DFT results

[MS2] chalcopyrite copper gallium ditelluride, uniaxially strained by +1.5% along [001]: calculated band-gap energy = 0.36 eV [lab value: unstrained CuGaTe2 (chalcopyrite, I-42d): band gap = 1.18 eV]
[HSE06] lead monoselenide, 2D sheet, in-plane strain: +1%, biaxial: calculated band-gap energy = 1.75 eV
[HSE06@PBE] monoclinic SiGe5N8 (space group Pm, no. 6), -3% isotropic strain within the (001) plane: calculated band-gap energy = 4.26 eV
[PBE] rhombohedral AuGaSbCl (space group R3m, no. 160), pressurized to 1.5 GPa: calculated band-gap energy = 0.00 eV
[HSE06@PBE] tetragonal lanthanum orthotantalate (space group P-4m2, no. 115): calculated band-gap energy = 3.89 eV
[HSE06@PBE] ZrGeSi4N8 (space group R3m): calculated band-gap energy = 2.63 eV
[HSE06] trigonal Zn2PCl (space group P3m1, no. 156), +3% isotropic strain within the (0001) plane: calculated band-gap energy = 0.52 eV
[PBEsol+D3(BJ)] trigonal MgZn3S4 (space group P3m1, no. 156), +3% equibiaxial strain in (0001), other strain components zero: calculated band-gap energy = 2.03 eV [lab value: Zn0.75Mg0.25S (alloy, P63mc): band gap = 3.95 eV (film, 300 K, optical transmission)]
[HSE06@PBE] wurtzite boron nitride: calculated band-gap energy = 6.54 eV [lab value: BN (hexagonal, P63/mmc): band gap = 6.5 eV (approximate)]
[PBE0] zinc-blende boron monophosphide (space group F-43m, no. 216), -4.5% isotropic strain within the (111) plane: calculated band-gap energy = 2.10 eV [lab value: unstrained BP (F-43m): band gap = 2.0 eV (300 K)]
[GW (G0W0@PBE)] orthorhombic GaAlN2 (space group Pmc21, no. 26): calculated band-gap energy = 4.13 eV
[MS2] trigonal BAl2Sb2As (space group P3m1, no. 156): calculated band-gap energy = 0.00 eV